Calculated properties

* PbSi3C3Sn [Pm], -2% biaxial strain in the (001) plane: PBEsol volume 15.3 Å³ per atom
* rhombohedral CuInS2 (copper indium sulfide) [R3m]: vdW-DF2 volume 24.0 Å³ per atom [observed: CuInS2 (I-42d): volume 21.04 Å³/atom (diffraction)]
* cubic CdSrCs2Cl6 [Fm-3m], -1.6% isotropic strain within the (110) plane: HSE06 volume 32.4 Å³ per atom
* tetragonal Na2Te (sodium telluride) [P4/nmm]: HSE06 volume 29.9 Å³ per atom [observed: Na2Te (Fm-3m): volume 32.60 Å³/atom (diffraction)]
* orthorhombic AlCuPt2 [Pmmm]: PBEsol volume 13.6 Å³ per atom
* rhombohedral Zr3C [R-3c]: PBEsol volume 18.4 Å³ per atom
* tetragonal Al4AgNi2Ru [P4/mmm]: rev-vdW-DF2 volume 13.3 Å³ per atom
* tetragonal CuAg2Si [P4/mmm]: MACE-MPA-0 (machine-learned potential) volume 15.6 Å³ per atom